Q: What does DFT-r2SCAN give for BaSrZrSnO6 (space group F-43m)?
A: The ratio of bulk modulus to shear modulus is 1.67, the longitudinal wave velocity is 6.89 km/s, the v_t is 3.98 km/s, the Debye velocity is 4.42 km/s, the Θ_D is 544 K and the minimal lattice thermal conductivity (k_min) is 1.4 W/(m K).

Q: What does DFT-r2SCAN give for Sc3ZrRu (space group C2/m) (remark: metallic, and in good metals electrons carry most of the heat)?
A: The ratio of bulk modulus to shear modulus is 1.92, the longitudinal wave velocity is 5.13 km/s, the v_t is 2.84 km/s, the Debye velocity is 3.17 km/s, the Θ_D is 339 K and the minimal lattice thermal conductivity (k_min) is 0.78 W/(m K).

Task: estimate the DFT-r2SCAN result for Ti3Fe2Ga3 (space group P-62m) (remark: metallic, and in good metals electrons carry most of the heat).
Answer: ratio of bulk modulus to shear modulus 1.65, longitudinal wave velocity 5.68 km/s, v_t 3.29 km/s, Debye velocity 3.65 km/s, Θ_D 444 K and minimal lattice thermal conductivity (k_min) 1.1 W/(m K)

Q: What does DFT-r2SCAN give for Ba2MgPt4Ga3 (space group P-4m2) (remark: metallic, and in good metals electrons carry most of the heat)?
A: The ratio of bulk modulus to shear modulus is 4.97, the longitudinal wave velocity is 3.29 km/s, the v_t is 1.31 km/s, the Debye velocity is 1.48 km/s, the Θ_D is 159 K and the minimal lattice thermal conductivity (k_min) is 0.43 W/(m K).

Q: What does DFT-r2SCAN give for Y2Ni3AuGe4 (space group P-4m2) (remark: metallic, and in good metals electrons carry most of the heat)?
A: The ratio of bulk modulus to shear modulus is 2.49, the longitudinal wave velocity is 4.86 km/s, the v_t is 2.49 km/s, the Debye velocity is 2.78 km/s, the Θ_D is 325 K and the minimal lattice thermal conductivity (k_min) is 0.84 W/(m K).

Task: estimate the r2SCAN+rVV10 result for rock-salt NaBr (space group Fm-3m).
Answer: ratio of bulk modulus to shear modulus 1.67, longitudinal wave velocity 3.62 km/s, v_t 2.09 km/s, Debye velocity 2.32 km/s, Θ_D 234 K and minimal lattice thermal conductivity (k_min) 0.50 W/(m K)
Measurements on it find a longitudinal speed of sound of 3.284 km/s (298 K), a transverse speed of sound of 1.912 km/s (NaCl structure, polycrystal, derived from elastic constants and density, VRH average) and a Debye temperature of 225 K (measured at about half the Debye temperature).

Q: What does r2SCAN+rVV10 give for Zr2BrCl3 (space group P-6m2)?
A: The ratio of bulk modulus to shear modulus is 1.60, the longitudinal wave velocity is 3.95 km/s, the v_t is 2.31 km/s, the Debye velocity is 2.56 km/s, the Θ_D is 270 K and the minimal lattice thermal conductivity (k_min) is 0.60 W/(m K).

Task: estimate the DFT-r2SCAN result for WNi6Al (space group P4/mmm) (remark: metallic, and in good metals electrons carry most of the heat).
Answer: ratio of bulk modulus to shear modulus 2.23, longitudinal wave velocity 5.98 km/s, v_t 3.17 km/s, Debye velocity 3.54 km/s, Θ_D 470 K and minimal lattice thermal conductivity (k_min) 1.4 W/(m K)

Q: What does DFT-r2SCAN give for VFePt2 (space group P4/mmm) (remark: metallic, and in good metals electrons carry most of the heat)?
A: The ratio of bulk modulus to shear modulus is 1.77, the longitudinal wave velocity is 5.06 km/s, the v_t is 2.87 km/s, the Debye velocity is 3.19 km/s, the Θ_D is 393 K and the minimal lattice thermal conductivity (k_min) is 1.0 W/(m K).

Task: estimate the DFT-r2SCAN result for InSbO4 (space group P21/c).
Answer: ratio of bulk modulus to shear modulus 2.09, longitudinal wave velocity 6.76 km/s, v_t 3.65 km/s, Debye velocity 4.07 km/s, Θ_D 526 K and minimal lattice thermal conductivity (k_min) 1.5 W/(m K)

Q: What does DFT-r2SCAN give for Mg3Zn9Ga2 (space group Immm) (remark: metallic, and in good metals electrons carry most of the heat)?
A: The ratio of bulk modulus to shear modulus is 3.17, the longitudinal wave velocity is 4.15 km/s, the v_t is 1.95 km/s, the Debye velocity is 2.20 km/s, the Θ_D is 258 K and the minimal lattice thermal conductivity (k_min) is 0.70 W/(m K).

Q: What does r2SCAN+rVV10 give for CuCd2GaSe4 (space group I-42m)?
A: The ratio of bulk modulus to shear modulus is 3.04, the longitudinal wave velocity is 3.97 km/s, the v_t is 1.90 km/s, the Debye velocity is 2.13 km/s, the Θ_D is 218 K and the minimal lattice thermal conductivity (k_min) is 0.51 W/(m K).

Task: estimate the DFT-r2SCAN result for Pd2ZnIn2 (space group Immm) (remark: metallic, and in good metals electrons carry most of the heat).
Answer: ratio of bulk modulus to shear modulus 3.23, longitudinal wave velocity 4.07 km/s, v_t 1.90 km/s, Debye velocity 2.14 km/s, Θ_D 243 K and minimal lattice thermal conductivity (k_min) 0.64 W/(m K)

Q: What does DFT-r2SCAN give for Hf3Ta3N (space group Fd-3m) (remark: metallic, and in good metals electrons carry most of the heat)?
A: The ratio of bulk modulus to shear modulus is 2.73, the longitudinal wave velocity is 4.18 km/s, the v_t is 2.07 km/s, the Debye velocity is 2.33 km/s, the Θ_D is 267 K and the minimal lattice thermal conductivity (k_min) is 0.69 W/(m K).

Task: estimate the DFT-r2SCAN result for Ca2MgF6 (space group P42/mnm).
Answer: ratio of bulk modulus to shear modulus 2.60, longitudinal wave velocity 6.54 km/s, v_t 3.30 km/s, Debye velocity 3.70 km/s, Θ_D 457 K and minimal lattice thermal conductivity (k_min) 1.3 W/(m K)

Q: What does r2SCAN+rVV10 give for La6As3P2S (space group C2/m) (remark: metallic, and in good metals electrons carry most of the heat)?
A: The ratio of bulk modulus to shear modulus is 1.65, the longitudinal wave velocity is 4.94 km/s, the v_t is 2.86 km/s, the Debye velocity is 3.18 km/s, the Θ_D is 311 K and the minimal lattice thermal conductivity (k_min) is 0.64 W/(m K).

Task: estimate the r2SCAN+U result for MnSnF4 (space group P-1).
Answer: ratio of bulk modulus to shear modulus 1.06, longitudinal wave velocity 3.48 km/s, v_t 2.25 km/s, Debye velocity 2.47 km/s, Θ_D 301 K and minimal lattice thermal conductivity (k_min) 0.74 W/(m K)

Task: estimate the DFT-r2SCAN result for FeCoP (space group Pnma) (remark: metallic, and in good metals electrons carry most of the heat).
Answer: ratio of bulk modulus to shear modulus 1.79, longitudinal wave velocity 6.68 km/s, v_t 3.78 km/s, Debye velocity 4.20 km/s, Θ_D 566 K and minimal lattice thermal conductivity (k_min) 1.6 W/(m K)

Task: estimate the DFT-r2SCAN result for K2TiF6 (space group P-3m1).
Answer: ratio of bulk modulus to shear modulus 1.99, longitudinal wave velocity 4.29 km/s, v_t 2.35 km/s, Debye velocity 2.62 km/s, Θ_D 321 K and minimal lattice thermal conductivity (k_min) 0.85 W/(m K)

Task: estimate the DFT-r2SCAN result for Ti3Rh5 (space group Cmmm) (remark: metallic, and in good metals electrons carry most of the heat).
Answer: ratio of bulk modulus to shear modulus 2.40, longitudinal wave velocity 6.09 km/s, v_t 3.15 km/s, Debye velocity 3.53 km/s, Θ_D 432 K and minimal lattice thermal conductivity (k_min) 1.2 W/(m K)

Task: estimate the DFT-r2SCAN result for MoCoRh2 (space group Cmcm) (remark: metallic, and in good metals electrons carry most of the heat).
Answer: ratio of bulk modulus to shear modulus 2.12, longitudinal wave velocity 6.14 km/s, v_t 3.30 km/s, Debye velocity 3.68 km/s, Θ_D 462 K and minimal lattice thermal conductivity (k_min) 1.3 W/(m K)

Task: estimate the DFT-r2SCAN result for Ti4Ni4Ge7 (space group I4/mmm) (remark: metallic, and in good metals electrons carry most of the heat).
Answer: ratio of bulk modulus to shear modulus 1.85, longitudinal wave velocity 6.09 km/s, v_t 3.42 km/s, Debye velocity 3.80 km/s, Θ_D 470 K and minimal lattice thermal conductivity (k_min) 1.2 W/(m K)

Task: estimate the DFT-r2SCAN result for K4GeO3(NH2)2 (space group P21/c).
Answer: ratio of bulk modulus to shear modulus 2.17, longitudinal wave velocity 4.14 km/s, v_t 2.21 km/s, Debye velocity 2.47 km/s, Θ_D 301 K and minimal lattice thermal conductivity (k_min) 0.80 W/(m K)

Task: estimate the r2SCAN+rVV10 result for C6H18FeHgN4S5Sb2 (space group P-1).
Answer: ratio of bulk modulus to shear modulus 2.22, longitudinal wave velocity 3.07 km/s, v_t 1.63 km/s, Debye velocity 1.82 km/s, Θ_D 240 K and minimal lattice thermal conductivity (k_min) 0.69 W/(m K)